First-principles data

At the DFT (PBEsol) level, NiSbSe in Pmn2<sub>1</sub> shows a longitudinal wave speed c<sub>L</sub> in a polycrystal of 4.643 km s⁻¹, a v<sub>t</sub> (polycrystal) of 2.413 km s⁻¹ and a Debye temperature Θ<sub>D</sub> from the average sound velocity of 301.4 K.

At the PET-OMat-S (machine-learned potential) level, HfAuGa in F-43m shows a longitudinal wave speed c<sub>L</sub> in a polycrystal of 3.967 km s⁻¹, a v<sub>t</sub> (polycrystal) of 2.026 km s⁻¹ and a Debye temperature Θ<sub>D</sub> from the average sound velocity of 246.9 K.

At the vdW-DF3-opt1 level, xenon difluoride (XeF<sub>2</sub>) in I4/mmm (under 4 GPa) shows a lowest zone-centre optic mode frequency (negative when imaginary) of 170.8 cm^-1.

According to HSE06 hybrid DFT, MgHg2BeTe4 in P-4m2 has a formation energy per atom of -0.47 eV atom⁻¹.

At the AM05 level, Ba<sub>2</sub>Sr<sub>2</sub>Ag in P4/mmm shows a formation energy per atom of 0.05 eV atom⁻¹.

At the rSCAN level, ordered In<sub>0.5</sub>Al<sub>0.25</sub>Ga<sub>0.25</sub>S in I-42m (remark: doubtful: it includes the strain energy of another functional's geometry) shows a formation energy per atom of -0.80 eV atom⁻¹.

According to DFT (PBEsol), Si<sub>2</sub>CN<sub>4</sub> in Aea2 (+1.2% uniaxial deformation along [100]) has a lowest zone-centre optic mode frequency (negative when imaginary) of 96.52 cm^-1.

According to r2SCAN+rVV10, SnGe<sub>2</sub>Sb<sub>2</sub>Te<sub>6</sub> in R3m (under 2 GPa) has a DOS within ~0.4 eV of E<sub>F</sub> of 0.226 states/eV per atom.

According to WC, AlPSe<sub>4</sub> in I-4 (remark: doubtful) has a harmonic mean of the directional hole effective masses of 0.807 mₑ.

According to DFT-LDA, Pt2CuZn in Fm-3m has a calculated bandgap of 0.00 eV.

Experiment gives unstrained MgTe (F-43m) a band gap of 3.5 eV (quoted in the Experimental column of Table 1). At the PBEsol+D3(BJ)-ATM level, magnesium telluride (MgTe) in F-43m (+2% uniaxial deformation along [001], cell otherwise fixed) shows a calculated bandgap of 2.39 eV.

According to r2SCAN meta-GGA, Hf3TiRh4P4 in P-43m has a formation energy per atom of -1.10 eV atom⁻¹.

At the r2SCAN+D3(BJ) level, LuScGe<sub>2</sub>O<sub>7</sub> in C2 shows a calculated smallest valence-to-conduction band gap at the same k-point of 4.766 eV.

According to mTASK, Mg<sub>2</sub>CoSn in P6<sub>3</sub>/mmc has a DOS within ~0.2 eV of E<sub>F</sub> of 0.514 states/eV per atom.

At the r2SCAN meta-GGA level, Nb<sub>2</sub>Mo<sub>2</sub>CN<sub>2</sub> in Imm2 shows a formation energy per atom of -0.62 eV atom⁻¹.

At the PET-OMAD-S (machine-learned potential) level, Ti<sub>2</sub>TaSb in P4/mmm (remark: without LO-TO splitting) shows a highest Γ-point phonon frequency of 232 cm^-1.

According to PET-OMat-S (machine-learned potential), Li<sub>3</sub>UO<sub>4</sub> in I4/mmm (+1% uniaxial deformation along [100]) has an E<sub>strained</sub> − E<sub>unstrained</sub> of 0.582 meV per atom and a uniaxial normal stress (compression negative) of 1.737 GPa.

According to B3PW91, Cs<sub>2</sub>Mg<sub>2</sub>PBi in P4mm has a calculated bandgap of 1.78 eV.

At the DFT-LDA level, Y2PdPtAu2Ag2 in C222 shows a DOS within ~0.4 eV of E<sub>F</sub> of 0.388 states/eV per atom.

According to HSE06 hybrid DFT, ScZnGa<sub>2</sub> in R-3m has a DOS within ~0.2 eV of E<sub>F</sub> of 0.274 states/eV per atom and an average Fermi velocity of 7.235 10⁵ m/s.

At the optB88-vdW level, NaLaTe<sub>2</sub> in R-3m shows a bulk modulus B<sub>0</sub> of 34 GPa.

According to rVV10, BiSb3S4Te2 in Cm has a G<sub>Hill</sub> of 20.71 GPa, a polycrystalline Young's modulus (Hill) of 52.14 GPa, a Γ-point frequency of the computational cell's topmost phonon branch of 236.6 cm^-1 and a ν<sub>H</sub> of 0.259.

At the r2SCAN+rVV10 level, Sr<sub>3</sub>CoO<sub>6</sub> in C2/m (lattice parameters set to Ba<sub>3</sub>CoO<sub>6</sub> values) shows a magnetic moment per atom of 0.30 μB per atom.

At the DFT (PBEsol) level, Co<sub>3</sub>Ag<sub>2</sub>Cu<sub>3</sub> in P3m1 shows a formation energy per atom of 0.20 eV atom⁻¹.